1. ZrMoS3Te in P3m1: LDA atomic volume 20.4 A^3/atom
2. V6PtCd in Pm-3: r2SCAN atomic volume 14.2 A^3/atom
3. CaIrPtO6 in P312: PBEsol atomic volume 12.8 A^3/atom
4. TiSnO4 in I41md: TM atomic volume 11.4 A^3/atom
5. Ru6GeSi2 in P-6: BEEF-vdW atomic volume 14.1 A^3/atom
6. Cs3AuBr2 in I4/mmm: r2SCAN atomic volume 48.8 A^3/atom
7. RbLiCdO2 in P3m1: MACE-MPA-0 (machine-learned potential) atomic volume 16.3 A^3/atom
8. SrGeAs2O8 in C2/m: LDA atomic volume 12.7 A^3/atom
9. Rb4H3Cl in Pm-3m: r2SCAN atomic volume 31.0 A^3/atom
10. In2GaNAs2 in P3m1: SevenNet-l3i5 (machine-learned potential) atomic volume 23.0 A^3/atom
11. aluminum, -2.4% uniaxial deformation along [111]: HSE06 atomic volume 16.1 A^3/atom; vs experimental value: unstrained Al (Fm-3m): volume = 16.41 Å³/atom (diffraction)
12. zirconium disulfide in R-3m, +0.5% equibiaxial strain in (0001): HSE06+D3(BJ) atomic volume 21.7 A^3/atom